Calculated properties

DFT-PBE gives LaTaO4 [P-4m2] a calculated band-gap energy of 2.1 eV.
DFT (LDA) predicts that Nb3HfSi2C6 [P3m1] (remark: doubtful: it includes the strain energy of another functional's geometry) has an E_form of 0.0 eV atom⁻¹.
PW91 predicts that fcc Co (spins alternating (001) planes) has an atomic volume of 10 Å3/atom. In the lab, Co (Fm-3m) shows a volume of 11.13 Å³/atom (diffraction).
DFT-PBE gives ZnK4CSe [R3m] (-2% biaxial strain in the (0001) plane) (remark: doubtful) a density of electronic states g(E) within roughly 0.2 eV on either side of the Fermi level of 0.075 states/eV per atom.
DFT-PBEsol predicts that Bi2Co2TiZr [P-4m2] has an elastic constant C13 of 75.19 GPa, an elastic constant C33 of 254.6 GPa, an elastic constant C44 of 46.33 GPa, a ν (Hill average) of 0.300, an isotropic aggregate V_P of 4.644 km s⁻¹ and a transverse wave speed c_T in a polycrystalline solid of 2.481 km s⁻¹.
rev-vdW-DF2 gives 3R-GaSe (+1.2% biaxial strain in the (0001) plane) an atomic volume of 25 Å3/atom. In the lab, unstrained GaSe (P63/mmc) shows a volume of 24.24 Å³/atom (diffraction).
DFT-PBEsol predicts that Hf2TiN3 [Immm] (+3% biaxial strain in the (010) plane, other dimensions held) has a density of electronic states g(E) within roughly 0.2 eV on either side of the Fermi level of 0.392 states/eV per atom, a ΔE vs. the undeformed cell of 37.61 meV per atom and a mean biaxial stress (tension positive) of 17.42 GPa.
DFT-r2SCAN gives Li2SnMn3O8 [Cc] a calculated band gap on the k-point mesh, which may exceed the true gap (0 if below 0.1 eV) of 0.88 eV.